First-principles data

At the r2SCAN level, orthorhombic O9SnSr3Zr2 (Cmmm) (at 12 GPa) shows an a-axis length of 5.702 Å, a b-axis lattice constant of 17.11 Å, a c-axis length of 4.048 Å, a crystal density of 5.955 g cm⁻³, an average nearest-neighbor distance of 2.172 Å and a Sr-site bond length averaged over the 12 nearest neighbours of 2.855 Å.
According to PBEsol, hexagonal LaRu3Si2 (P6/mmm) has an a-axis length of 5.623 Å, a c-axis length of 3.590 Å, a crystal density of 8.417 g cm⁻³ and an average nearest-neighbor distance of 2.558 Å. Measurements on it find a = 5.676, c = 3.558 Å (powder XRD at room temperature).
According to PBE, Li2ClBr (R-3m) has an a-axis length of 3.773 Å, a c-axis length of 18.46 Å, a crystal density of 2.830 g cm⁻³, an average nearest-neighbor distance of 2.644 Å, a d_min(Cl–first shell) of 2.620 Å and a first-shell Cl bond distance (max.) of 2.620 Å.
According to PBEsol, orthorhombic ordered Mg0.5Zn0.5O (Pmmn) (+1% biaxial strain in the (010) plane) has an a-axis length of 3.038 Å, a b-axis lattice constant of 4.203 Å, a c-axis length of 6.047 Å, a crystal density of 5.234 g cm⁻³, an average nearest-neighbor distance of 2.102 Å and a d_min(Zn–first shell) of 2.102 Å.
At the PBE level, hexagonal AsFePt (P-62m) shows an a-axis length of 7.382 Å, a c-axis length of 2.852 Å, a crystal density of 12.06 g cm⁻³, an average nearest-neighbor distance of 2.504 Å, a d_min(Fe–first shell) of 2.506 Å and a first-shell Fe bond distance (max.) of 2.875 Å.
According to PBEsol, trigonal AlGaInSb3 (P3m1) (+2.25% uniaxial strain along [1-100]) has an a-axis length of 4.493 Å, a c-axis length of 10.82 Å, a crystal density of 5.139 g cm⁻³, an average nearest-neighbor distance of 2.685 Å, a d_min(Sb–first shell) of 2.659 Å and a first-shell Sb bond distance (max.) of 2.812 Å.
According to PBEsol, orthorhombic ordered Si1.5Ge0.5C (Pmm2) (remark: doubtful: the k-mesh, or the interpolation on it, may be too coarse) has an a-axis length of 3.088 Å, a b-axis lattice constant of 10.58 Å, a c-axis length of 4.804 Å, a crystal density of 3.829 g cm⁻³, an average nearest-neighbor distance of 1.983 Å and a d_min(Ge–first shell) of 2.314 Å.
At the PBEsol level, Cr2VTe4 (C2/m) (-3% biaxial strain in the (001) plane) shows an a-axis length of 13.10 Å, a b-axis lattice constant of 3.779 Å, a c-axis length of 6.909 Å, a crystal density of 7.390 g cm⁻³, an average nearest-neighbor distance of 2.650 Å and a d_min(Cr–first shell) of 2.642 Å.